Simulation summary

cubic elpasolite InKCs2Cl6 by HSE => cell volume per atom 33.9 Å3/atom
Ni2SeO in Fmmm by TM => cell volume per atom 13.5 Å3/atom
Pb5SnIr6 in R32 by GGA-PBEsol => cell volume per atom 20.5 Å3/atom
HgP2 in Pna21 by HISS => cell volume per atom 22.6 Å3/atom
scheelite-type sodium bismuth tungstate in I-4 by GGA-PBEsol => cell volume per atom 13.1 Å3/atom
Ga2GeSe in I-42d, at 6 GPa by r²SCAN => cell volume per atom 21.9 Å3/atom
hexagonal close-packed lead, started as C2/m by GGA-PBEsol => cell volume per atom 29.7 Å3/atom; vs measured: volume 29.31 Å³/atom (diffraction)
MnCu2I4 in I-42m by HSE => cell volume per atom 33.6 Å3/atom
SnZrYC in P-6m2 by PET-OMAD-S (machine-learned potential) => cell volume per atom 19.4 Å3/atom
ZrPt2S5Se in P3m1 by r²SCAN+D3(BJ) => cell volume per atom 20.1 Å3/atom
LuSb2O4Cl in P4/mmm by r²SCAN+D3(BJ) => cell volume per atom 15.1 Å3/atom
VWTiC3 in P3m1 by N12 => cell volume per atom 9.4 Å3/atom